Calculated properties

When TaNbO5 (Pmc21) is calculated with LDA+U, the volume per atom is 15.9 Å³ per atom.
When ordered GaTe₀.₅Se₀.₅ (P6̄m2) ((0001) in-plane biaxial strain of -1.2%) is calculated with LDA, the volume per atom is 26.1 Å³ per atom.
We ran PET-OMat-S (machine-learned potential) on SnNiCuPd (Pmm2) and found that its volume per atom is 14.7 Å³ per atom.
We ran r2SCAN+D3(BJ) on CSi₃O₈ (C2/m) and found that its volume per atom is 7.5 Å³ per atom.
When CsCl-type PdLi (Pm-3m) is calculated with r2SCAN, the volume per atom is 13.1 Å³ per atom. Experiment gives PdLi (Pm-3m) a volume of 13.19 Å³/atom (diffraction).
When ScBe₅ (P6/mmm) is calculated with r2SCAN, the volume per atom is 10.4 Å³ per atom.
When Ba2OS (R-3m) (+2% biaxial strain in the (0001) plane) is calculated with PBE+D3(BJ), the volume per atom is 27.6 Å³ per atom.
When PdPtSi (F4̄3m) (uniaxially strained by +3% along [001]) is calculated with LDA, the volume per atom is 14.8 Å³ per atom.
We ran PET-MAD-S 1.6 (machine-learned potential) on AsGaAlP3 (Imm2) and found that its volume per atom is 21.9 Å³ per atom.
When Cu2AuCl3 (P-3m1) is calculated with PET-OMAD-S (machine-learned potential), the volume per atom is 16.9 Å³ per atom.
We ran PBE on CuTa (P4/mmm) and found that its volume per atom is 15.2 Å³ per atom.
We ran PBEsol on M'-type TaYO₄ ((100) in-plane biaxial strain of -3%) and found that its volume per atom is 11.6 Å³ per atom. Experimentally, unstrained TaYO4 (P2/c) has a volume of 12.21 Å³/atom (diffraction).
When NbRhBa₃O₇ (I4mm) ((100) in-plane biaxial strain of +1.2%) is calculated with PBEsol, the volume per atom is 14.9 Å³ per atom.
We ran PBE on VReIrPt (Pmm2) (-1.5% biaxial strain in the (001) plane) and found that its volume per atom is 14.1 Å³ per atom.
When TaSiC2 (P3m1) is calculated with MACE-MPA-0 (machine-learned potential), the volume per atom is 12.3 Å³ per atom.
When PdPtS2 (Pmm2) is calculated with MACE-MPA-0 (machine-learned potential), the volume per atom is 19.2 Å³ per atom.
When Ba2CuSe3 (P-6) is calculated with r2SCAN, the volume per atom is 39.4 Å³ per atom.
When wurtzite-derived ZnSiN₂ is calculated with PBE+D3(BJ)+U, the volume per atom is 9.9 Å³ per atom.
When VNiNa₂F₇ (Imma) is calculated with PBE+U, the volume per atom is 13.2 Å³ per atom.
When NbSiC₂ (P6₃mc) (uniaxially strained by -2.4% along [112̄0]) is calculated with PET-OMat-S (machine-learned potential), the volume per atom is 12.3 Å³ per atom.
We ran PBE+D3(BJ) on Sb₂S₃ (R3̄m) and found that its volume per atom is 23.5 Å³ per atom. Experimentally, Sb2S3 (Pnma) has a volume of 24.22 Å³/atom (128 K, diffraction).
When CoMn₃La₄Si₄ (Pmm2) is calculated with MACE-MPA-0 (machine-learned potential), the volume per atom is 21.0 Å³ per atom.
We ran MACE-MPA-0 (machine-learned potential) on AlB2-type NbB₂ and found that its volume per atom is 9.5 Å³ per atom.
We ran SevenNet-l3i5+D3(BJ) (machine-learned potential) on TiBaO₃ (Amm2) and found that its volume per atom is 13.1 Å³ per atom. Experimentally, it has a volume of 12.87 Å³/atom (diffraction).